Calculations on Y₂Zn₁₇ in R3̄m with DFT (PBEsol) yield a volume of 15.2 Å³ per atom. As measured, it has a volume of 16.07 Å³/atom (diffraction).
Calculations on AgBSe₂ in I4̄2d with PBEsol, with HSE06's band energies yield an acoustic phonons' share of the electrons' resistance, to the nearest 5% of 30 %, a momentum relaxation time of electrons of 45 fs, an electron mobility from full matrix elements, along the best axis of 260 cm²/(V s), a size of the Seebeck coefficient with 10¹⁸ electrons per cm³, by that model of 370 μV/K, an electrons' density-of-states mass on HSE06's bands of 0.37 mₑ and an electron mobility in the basal plane, where the crystal is tetragonal, trigonal or hexagonal of 180 cm²/(V s).
Calculations on kyanite (Al₂SiO₅) with DFT (r2SCAN) yield a lattice thermal conductivity in its best direction at 300 K by the Boltzmann equation in r2SCAN of 26.70 W/(m K) and a rise in the lattice thermal conductivity in r2SCAN at 300 K with one isotope of each element of 0.16 %.
With r²SCAN, from the optical spectrum, we obtain for Heusler Ru₂MnGa a plasma energy of the free electrons of 2.97 eV.
Calculations on orthorhombic YCrO₃ (temperature: 300, mass of: Cr, mass: 27.0) with Boltzmann equation in r²SCAN, with Cr's mass set to 27 yield a mean width of the phonons, as a share of their frequency, at 300 K by the Boltzmann equation in r2SCAN, with one element's mass changed of 1.34 %, a share of the lattice thermal conductivity that is tunnelling between modes at 300 K by the Boltzmann equation in r2SCAN, with one element's mass changed of 4.64 %, a share of the heat-carrying phonons' scattering that is by four-phonon collisions at 300 K by the Boltzmann equation in r2SCAN, with one element's mass changed of 5.1 % and a free path beyond which half of the heat is carried at 300 K by the Boltzmann equation in r2SCAN, with one element's mass changed of 75.4 nm.
With Boltzmann equation in r²SCAN, we obtain for TlY5Te5 in Cm (temperature: 300) a mean width of the phonons, as a share of their frequency, in r2SCAN at 300 K of 0.8 % and a share of the lattice thermal conductivity that is tunnelling between modes at 300 K by the Boltzmann equation in r2SCAN of 3.31 %.
Calculations on ZnBeTe₂ in P4̄m2 with r²SCANh (remark: without LO-TO splitting) yield a highest zone-center phonon of 467 cm⁻¹.
Calculations on hausmannite (Mn₃O₄) with derived from displacements and Berry phases for the dielectric response (r²SCAN) yield a lowest polar vibration of 120 cm⁻¹.
Calculations on AgV3O8 in P21/m with DFT (r2SCAN) yield a density of 4.32 g/cm³, an energy above competing phases of -10 meV/atom and a cohesive energy of 5.53 eV/atom.
Calculations on Pd₂SbTe in P6̄m2 with r²SCAN, for the best-conducting or the mean polarisation (remark: above a zero of ε1 at 3.82 eV that is too damped to count) yield an energy of the lowest plasmon for the best-conducting or the mean polarisation of 16.77 eV.
Calculations on Ag₂CdGeSe₄ in Pc with r²SCAN+rVV10 yield a shear modulus of 13 GPa and a Young's modulus of 35 GPa.
With DFT (r2SCAN), we obtain for La₃Cu₂ in R3̄ a density of 6.60 g/cm³, an energy above competing phases of 50 meV/atom, a cohesive energy of 4.00 eV/atom and a states at Fermi level of 1.02 per eV per atom.